First-principles data

trigonal BaAlP2O8 (P-3m1), neutral H in an interstitial position (H(i)), 36-atom cell, from the pure elements by WC (remark: doubtful: it includes the strain energy of another functional's geometry) => formation enthalpy -1.39 eV
wurtzite cadmium monosulfide (P63mc), Ge dopant on a Cd site (GeCd), 1 in 18 by HSE06 => calculated largest gap near E_F 1.423 eV, calculated highest occupied to lowest unoccupied eigenvalue gap 1.423 eV [observed: undoped CdS (wurtzite, P63mc): band gap = 2.5 eV (bulk)]
YTaO4 (I41md) by sX-LDA => calculated smallest direct gap 4.776 eV [observed: YTaO4 (C2/c): optical gap = 5.0 eV (single crystal, absorption edge from Tauc plots of polarized transmittance)]
monoclinic K2IrCl2Br4 (C2/m), (001) surface, 11.7 Å film by MGGAC => IP 6.53 eV
AgCd2AlO4 (I-42m) by HSE06 => calculated smallest direct gap 1.778 eV
cubic TaIr7 (Fm-3m), neutral Ta-on-Ir antisite defect (TaIr) (next to 10 Ir and 2 Ta), 32-atom cell, Ir-rich by r2SCAN (remark: doubtful) => formation enthalpy 1.69 eV
rhombohedral PdPt2Sb2 (R-3m), In dopant on a Sb site (InSb), 1 in 14 by PBEsol => substitution energy E_sub 0.32 eV
monoclinic ordered HfS1.6Se0.4 (C2/m) by HSE06+D3(BJ) => calculated bandgap 1.69 eV [observed: HfS1.6Se0.4 (alloy, P-3m1): band gap = 1.73 eV (300 K, optical absorption edge)]
orthorhombic MgVO3 (Cmcm), Sc dopant on a vanadium site (Sc(V)), 1 in 8 by r2SCAN+rVV10 => total spin magnetic moment of the cell 6 μ_B, largest atomic spin magnetic moment 0.774 μ_B
Sc3BiTe2 (I4/mmm), (110) surface, 8.8 Å film by r2SCAN => surface energy γ 0.40 J/m²
AgPbAsS3 (P21/c), (001) surface, 10.9 Å film by SCAN => CBM depth below vacuum 3.80 eV
orthorhombic TaNb2WSe8 (Pmm2), neutral O in an interstitial position (O(i)), 24-atom cell by rVV10 => DOS within ~0.4 eV of E_F 0.491 states/eV per atom
orthorhombic SrV3O7 (Pmmn), Fe dopant on a vanadium site (Fe(V)) (10-fold site), 16.7% Fe by HSE06 => calculated largest gap near E_F 2.099 eV, calculated highest occupied to lowest unoccupied eigenvalue gap 2.099 eV, total spin magnetic moment of the cell 9 μ_B, largest atomic spin magnetic moment 3.732 μ_B
rhombohedral lanthanum sesquioxide (R-3c), (0001) surface, 10.3 Å film by HSE06 => CBM depth below vacuum 0.68 eV [observed: La2O3 (P-3m1): electron affinity = 1.9 eV]
tetragonal cerium disilicide (I41/amd), Al dopant on a Si site (AlSi), 1 in 20 by PET-OMat-S (machine-learned potential) => substitution energy E_sub 0.26 eV
hexagonal RbScSe2O6 (P63mc), F dopant on an O site (FO) (4-fold site), 1 in 24 by HSE06 => lattice parameter a 5.636 angstrom, length of lattice vector c 12.67 angstrom, average distance from the dopant site to its nearest neighbor 1.964 angstrom, volume change per atom 0.587 %
tetragonal MgHfZrAg (P4mm), (110) surface, 4.5 Å film by LDA (remark: doubtful: it includes the strain energy of another functional's geometry) => surface energy γ 1.59 J/m²
Ra2LuSbO6 (Fm-3m) by r2SCAN+rVV10 => calculated largest gap near E_F 4.094 eV, calculated highest occupied to lowest unoccupied eigenvalue gap 4.094 eV
MnPt3Sb8 (R-3) by PBEsol (remark: not the ground state) => formation energy -0.34 eV atom⁻¹
rocksalt gallium mononitride, Ge dopant on a Ga site (GeGa), 1 in 27 by optB88-vdW => calculated largest gap near E_F 0.306 eV, calculated highest occupied to lowest unoccupied eigenvalue gap 0.000 eV [observed: undoped GaN (2H, P63mc): band gap = 3.4 eV]
tetragonal Sr2Sb2Te (I4/mmm), (101) surface, 4.2 Å film by HSE06 => IP 3.60 eV
monoclinic Nb5In2 (C2/m), (001) surface, 14.7 Å film by WC (remark: doubtful: it includes the strain energy of another functional's geometry) => surface energy γ 2.19 J/m²
monoclinic NbFeSe2 (P21/c) by HSEsol => largest atomic spin magnetic moment 2.921 μ_B
Mg2CdY3Cu3 (Amm2) by HSE06 => K_0 62 GPa
tetragonal Mg4HfAg5 (P4/mmm), (101) surface, 6.3 Å film by WC (remark: doubtful: it includes the strain energy of another functional's geometry) => surface energy γ 1.44 J/m²
Ca3AsClBr2 (P4/mmm), Ge substituting for As, 1 in 4 by HSE06 => total spin magnetic moment of the cell 1 μ_B, largest atomic spin magnetic moment 0.284 μ_B
trigonal CaMg5As4 (P-3m1), (11-20) surface, 8.6 Å film by SG4 => CBM depth below vacuum 3.37 eV
MgZn5S2Se4 (Cm) by LDA (remark: doubtful: it includes the strain energy of another functional's geometry) => formation energy -0.82 eV atom⁻¹
cubic VMnRuCo (F-43m), (110) surface, 4.1 Å film by r2SCAN (remark: doubtful) => surface energy γ 2.39 J/m²
trigonal GaAl2N2P (P3m1), (11-20) surface, 8.3 Å film by r2SCAN => CBM depth below vacuum 4.00 eV
tetragonal TiRhPtZn (I-4m2), (100) surface, 10.0 Å film by r2SCAN => work function φ 4.59 eV
tetragonal NbRh2Zn (I4/mmm), (100) surface, 6.1 Å film by r2SCAN+D3(BJ)-ATM => calculated bandgap 0.00 eV